Computed values

We ran GGA-PBEsol on Au₃NbTe₄ (#46) and found that its average DOS within approximately ±0.4 eV of the Fermi level is 0.482 states/eV per atom and its energy per atom referenced to the P4̄3m atomic arrangement is 160.6 meV atom⁻¹.

We ran r²SCAN on La₂CoLiC (#123) and found that its average DOS within approximately ±0.2 eV of the Fermi level is 0.525 states/eV per atom, its G_Hill is 38.99 GPa, its Young's modulus (Voigt–Reuss–Hill average) is 99.98 GPa, its elastic modulus C11 is 153.0 GPa, its elastic modulus C12 is 27.36 GPa and its elastic modulus C13 is 23.14 GPa.

We ran MACE-MPA-0 (machine-learned potential) on In4Ga3AlAs8 (P-4m2) (+1.5% uniaxial strain along [110]) and found that its atomic volume is 26.8 Å³ per atom.

We ran HSE on Cs6H2ClF3 (Cm) and found that its Debye temperature from elastic wave velocities is 145.5 K.

When MnNi3Ga2 (P-3m1) (spins 120° spiral) is calculated with LDA (remark: doubtful), the relative total energy (ferromagnetic start = 0) is 13.01 meV per Mn atom.

We ran LDA+SOC on C₈H₂₀AsLiO₄ (#15) (at 6 GPa) and found that its net magnetization is 0.06 μ_B/atom.

When Lu6PdIn2 (P-62m) is calculated with LDA (remark: doubtful: it includes the strain energy of another functional's geometry), the heat of formation is -0.39 eV per atom.

We ran WC on BaZn₂Bi₂ (#139) (+1.5% uniaxial strain along [110], other dimensions held) and found that its average DOS within approximately ±0.2 eV of the Fermi level is 0.285 states/eV per atom.

When Fe6InSb (P4/mmm) (+1.2% biaxial strain in the (001) plane) is calculated with LDA, the E_strain is 1.549 meV atom⁻¹ and the avg. in-plane stress (+ = tension) is 1.644 GPa.

We ran vdW-DF on LiCa₂AgCl₆ (#146) (at 0.5 GPa) and found that its m_e* is 0.57 mₑ.

We ran r²SCAN on chalcopyrite AgGaSe2 (I-42d) (+2.25% shear strain between [001] and [110]) and found that its calculated lowest direct band-gap energy E_dir is 0.806 eV. Experimentally, unstrained AgGaSe2 (I-42d) has a band gap of 1.83 eV.

When GdAlH₆ (#166) is calculated with HSE06+BSE (remark: doubtful), the E_B of the lowest-lying direct exciton is 0.283 eV, the energy of the first bright exciton is 3.275 eV and the refractive index n at 589 nm with electron-hole interaction is 2.759.